Simulation summary

## NbMoC2 in P-6, #174
PET-OMat-S (machine-learned potential) results
cell volume per atom: 11 Å³/atom

## Sc4Co in I4/m, #87
PET-OMat-S (machine-learned potential) results
E_form: -0.1 eV/atom

## pyrite-type PbO2 in Pa-3, +1% biaxial strain in the (001) plane
DFT (PBEsol) results
cell volume per atom: 13 Å³/atom
experimental value: unstrained PbO2 (P42/mnm): volume 13.88 Å³/atom (diffraction)

## V2CSb in P63/mmc
PET-OMat-S (machine-learned potential) results
incompressibility: 147 GPa